Formula & Symmetry & Case & Method & Remark & Calculated energy band gap [eV] & experiment \\
\hline
diamond (C) & - & - & GLLB-SC & - & 5.34 & band gap = 5.3 eV (diamond, 0 K) \\
Sc3AlIn2N6 & P31m & on the lattice of Ga3AlIn2N6 & PBE0 & - & 4.26 & - \\
SnGa$_{4}$O$_{8}$ & No. 12 & - & PBE0@PBE & - & 4.63 & - \\
Ga$_{3}$InTe$_{2}$Se$_{2}$ & No. 156 & - & PBE+D3(BJ) & doubtful: the gap is so narrow that the bands may be crossed or inverted & 0.10 & - \\
ZnCdO$_{2}$ & No. 156 & - & HSE03 & - & 1.02 & - \\
Mn$_{2}$Na$_{2}$AsSb & No. 99 & -1.2% uniaxial strain along [110] & DFT (PBE) & - & 0.25 & - \\
PbGeSi4N8 & Pm & - & HSE06@PBE & - & 2.69 & - \\
AlGaY$_{2}$O$_{6}$ & No. 146 & - & hybrid DFT (HSE06) & - & 6.11 & - \\
PtSnS$_{4}$ & No. 10 & - & rev-vdW-DF2 & - & 0.68 & - \\
SnSi$_{3}$O$_{8}$ & No. 10 & -1.5% uniaxial strain along [001] & HSE06@PBE & - & 5.09 & - \\
β-Si$_{3}$N$_{4}$ & No. 176 & +2% biaxial strain in the (0001) plane & HSE06@PBE & - & 5.67 & unstrained Si3N4 (amorphous): band gap = 5.0 eV (stoichiometric) \\
ReSSe & No. 156 & - & HSE03 & - & 0.00 & ReSSe (alloy, P-1): optical gap = 1.39 eV (exciton peak in optical absorption) \\
Li7NbO6 & R3 & +1% biaxial strain in the (0001) plane & DFT (r2SCAN) & - & 4.25 & - \\
AlLuO$_{3}$ & No. 155 & on the lattice of ScAlO3 & DFT (r2SCAN) & - & 5.35 & - \\
MgGe$_{2}$ZrO$_{5}$ & No. 156 & +0.75% biaxial strain in the (0001) plane & DFT (LDA) & - & 0.95 & - \\
zinc-blende GaBi & F-43m & -3% biaxial strain in the (110) plane & DFT (PBE) & - & 0.00 & - \\